First-principles data

Q: What does DFT (LDA) give for NiZnMg<sub>2</sub>F<sub>8</sub> (#2)?
A: The largest spin moment on one atom is 1.636 μB.

Task: estimate the DFT-r2SCAN result for the (11-20) surface plane of CrTl<sub>2</sub>NaCl<sub>6</sub> (#164) (t<sub>film</sub> = 6.9 Å).
Answer: largest spin moment on one atom 2.800 μB

Q: What does DFT (LDA) give for PtMnSe<sub>4</sub> (#12) (remark: not the ground state)?
A: The largest spin moment on one atom is 2.871 μB.

Task: estimate the DFT-PBEsol result for a slab cut parallel to the (11-20) plane of VCrRbCl<sub>6</sub> (roughly 9 Å in thickness, outermost Cl sites occupied by I).
Answer: largest spin moment on one atom 3.438 μB

Q: What does AK13 give for ReSi<sub>11</sub>N<sub>16</sub> (#1)?
A: The largest spin moment on one atom is 0.880 μB.

Q: What does TM give for the neutral oxygen vacancy (next to 1 Mo and 1 V) in MoV<sub>2</sub>TiO<sub>10</sub> (#75) (28-atom host supercell) (remark: doubtful: differences from other cells or methods may come from unequal k-meshes, smearings or other settings)?
A: The largest spin moment on one atom is 0.809 μB.

Task: estimate the HISS result for Fe<sub>2</sub>EuBaO<sub>5</sub> (#123) (remark: not the ground state).
Answer: largest spin moment on one atom 5.953 μB

Q: What does r²SCAN+rVV10 give for the neutral oxygen vacancy in MnRaTeO<sub>6</sub> (#149) (27-atom host supercell) (remark: doubtful: the result may have an error that comes from the set-up or the analysis)?
A: The largest spin moment on one atom is 2.644 μB.

Task: estimate the HSEsol result for the (110) surface of FeN4 (P-1) (7.1 Å film).
Answer: largest spin moment on one atom 2.986 μB

Q: What does DFT-HSE06 give for the (100) surface plane of Gd<sub>2</sub>CuO<sub>4</sub> (gadolinium cuprate) (#139) (t<sub>film</sub> = 3.9 Å)?
A: The largest spin moment on one atom is 6.800 μB.

Task: estimate the DFT-HSE06 result for orthorhombic FeLuO<sub>3</sub> (#62).
Answer: largest spin moment on one atom 4.181 μB
In experiments on FeLuO3 (P63cm), the ordered moment is 2.84 μB (for Fe, at 6 K, by neutron diffraction, on a bulk sol-gel sample).

Task: estimate the HISS result for Mn<sub>3</sub>Cd<sub>2</sub>O<sub>8</sub> (#12) (remark: not the ground state).
Answer: largest spin moment on one atom 2.815 μB